First-principles data

| crystal | symmetry | case | theory | remark | result | experiment |
|---|---|---|---|---|---|---|
| SnTiS4 | P-4m2, no. 115 | - | PET-OMat-S (machine-learned potential) | - | energy of formation -0.57 eV/atom | - |
| ScMn6Sn6 | P6/mmm | - | PBE | - | density of states within about 0.4 eV of the Fermi level 0.576 states/eV per atom; spin polarisation near the Fermi level -15.78 %; largest spin moment on one atom 2.333 μB | ordered moment 2.15 μB (powder, for Mn, 2 K, neutron diffraction) |
| TaHfCN | P3m1, no. 156 | - | PET-OMat-S (machine-learned potential) | - | energy of formation -0.78 eV/atom | - |
| vacancy-ordered double perovskite cesium hexabromoplatinate | - | - | r2SCAN | - | static permittivity 5.7 | - |
| Bi3V3N8 | Pm | -2.4% uniaxial strain along [100] | PBE | doubtful | hole mass (harmonic mean over directions) 0.794 m_e | - |
| InGaAlSb3 | Imm2, no. 44 | -0.5% axial strain in the [001] direction | PBEsol | without LO-TO splitting | top optical phonon 314 cm-1 | - |
| HfSnS4 | - | sheet | HSE06 | - | calculated band gap 1.23 eV | - |
| ordered GaP0.5As0.5 | P3m1, no. 156 | under biaxial strain of -1% in the (10-10) plane | GFN1-xTB (tight binding) | - | energy relative to the unstrained cell 1.874 meV/atom; mean in-plane stress, positive in tension -1.321 GPa | - |
| Al6InN7 | R-3m, no. 166 | - | PET-OMat-S (machine-learned potential) | - | bulk modulus 246 GPa | - |
| Bi2Se | P-3m1, no. 164 | - | revPBE | doubtful | density of states within about 0.4 eV of the Fermi level 0.469 states/eV per atom | - |
| Hf3SnO8 | P-43m | - | PBE0 | - | calculated band gap 6.52 eV | - |
| ordered Cs0.5Rb1.5CoO2 | P-1, no. 2 | - | PBE+U | - | net moment 0.00 μB/atom | - |
| LiNbO3-type zinc metagermanate | - | under biaxial strain of -2% in the (10-10) plane | rigid-ion Morse (force field) | - | volume 9.2 Å³/atom | - |
| ScTiTaO6 | P42nm, no. 102 | fixed AlTiTaO6 cell | PBE | - | mean distance to the nearest neighbour 1.938 Å; mean distance from the Sc site to its 6 nearest neighbours 2.039 Å | - |
| Ba2ZrTiO6 | P4mm | +1% uniaxial strain along [100] | rigid-ion Morse (force field) | without LO-TO splitting | top optical phonon 869 cm-1 | - |
| NaVO2 | C2/m | -1% biaxial strain in the (001) plane | SevenNet-0 (machine-learned potential) | - | volume 11.0 Å³/atom | - |